* orthorhombic HfN₄Y₃ (space group #65), (201) facet: r²SCAN work function 1.74 eV
* rhombohedral O₆PaV₃ (space group #146): r²SCAN shear modulus 68 GPa, modulus of elasticity in tension 180 GPa
* monoclinic ordered Hf₀.₅Zr₁.₅Se₃ (space group #12): r2SCAN+rVV10 formation energy from the elements -1.56 eV/atom
* hexagonal C₂TlZr₃ (space group #194): r²SCAN magnetization M 0.00 μB/atom
* tetragonal Ag₄Se₄Zr (space group #121): r²SCAN ρ 5.92 g/cm3, energy relative to the most stable decomposition products 43 meV per atom, E_coh per atom 3.60 eV/atom
* tetragonal Al₈DyFe₄ (space group #139): r²SCAN formation energy from the elements -0.38 eV/atom
* orthorhombic O₃ScY (space group #62): diffusion Monte Carlo on cohesion (with LDA's fixed nodes) DMC cohesive energy 7.25 eV/atom
* monoclinic S₃Sc₂ (space group #12): r²SCAN ρ 2.90 g/cm3, energy relative to the most stable decomposition products -122 meV per atom, E_coh per atom 5.58 eV/atom; vs measured: S3Sc2 (Fddd): density = 2.91 g/cm³, cohesive energy = 5.71 eV per atom (heats of formation)
* orthorhombic ordered Cd₀.₂Zn₀.₈S (space group #44): HSE calculated E_gap 2.95 eV; vs measured: Cd0.2Zn0.8S (alloy, F-43m): band gap = 3.25 eV (film, 190 nm, optical absorption)
* orthorhombic S₂Sc₄Si (space group #65): r²SCAN volume per atom 20.3 A^3/atom
* hexagonal AuMgY (space group #189): r²SCAN volume per atom 22.6 A^3/atom
* orthorhombic Gd₂O₄Sr (space group #62): r²SCAN volume per atom 15.1 A^3/atom; vs measured: volume = 15.12 Å³/atom (diffraction)
* hexagonal Fe₆Ge₆Li (space group #191): r²SCAN volume per atom 13.6 A^3/atom
* CaAs2O6 (space group P-31m), (10-11) surface: r²SCAN VBM depth below vacuum 7.40 eV
* tetragonal Fe₃Zn₄ (space group #139): r²SCAN ρ 7.81 g/cm3, energy relative to the most stable decomposition products 61 meV per atom, E_coh per atom 2.80 eV/atom, density of states at the Fermi energy 0.49 per eV per atom
* MgGa (space group I41/a), (310) surface: GGA-PBEsol surface energy 0.75 J/m^2
* triclinic P₄RuSi₄ (space group #1): r2SCAN+rVV10 volume per atom 16.7 A^3/atom
* Mg3PtAg2 (space group P-3m1): r²SCAN magnetization M 0.00 μB/atom
* K6CuSi2O8 (space group P-1): r2SCAN+rVV10 calculated E_gap 1.69 eV
* orthorhombic GaHf₃N (space group #63): r²SCAN volume per atom 16.3 A^3/atom
* MnN (space group F-43m): r2SCAN+rVV10 ρ 5.27 g/cm3, energy relative to the most stable decomposition products 173 meV per atom, E_coh per atom 4.62 eV/atom, density of states at the Fermi energy 0.70 per eV per atom
* orthorhombic CuPS (space group #60), (001) facet: r²SCAN surface energy 0.50 J/m^2
* orthorhombic LiORb (space group #62): r²SCAN volume per atom 16.9 A^3/atom; vs measured: volume = 17.11 Å³/atom (diffraction)
* monoclinic LiO₂Y: HSE calculated minimum direct band gap 5.80 eV
* hexagonal Co₃GaNb₂ (space group #194), (10-11) facet: r²SCAN surface energy 2.62 J/m^2
* hexagonal Mn₄P₃Zr₂ (space group #189): r²SCAN bulk modulus B_0 150 GPa
* orthorhombic B₂CrMn (space group #38): r²SCAN bulk modulus B_0 258 GPa
* cubic AuInTi₆ (space group #200): r2SCAN+DMFT at 600 K with a fixed double counting proportion of states on the magnetic ions at the poorer edge of the DMFT band gap, defined as 0 if the gap is absent or set by a broad band 0.00 %
* monoclinic Al₂InP₃ (space group #9): the RPA on formation and cohesion (on r2SCAN's orbitals) atomisation energy per atom within the random phase approximation (RPA) 3.80 eV/atom
* rhombohedral B₂O₆SrZr (space group #148): r²SCAN formation energy from the elements -3.17 eV/atom
* trigonal Al₄Fe₂O₉ (space group #165): HSE volume per atom 9.0 A^3/atom
* ZrCoGe2 (space group Pbam): r²SCAN formation energy from the elements -0.51 eV/atom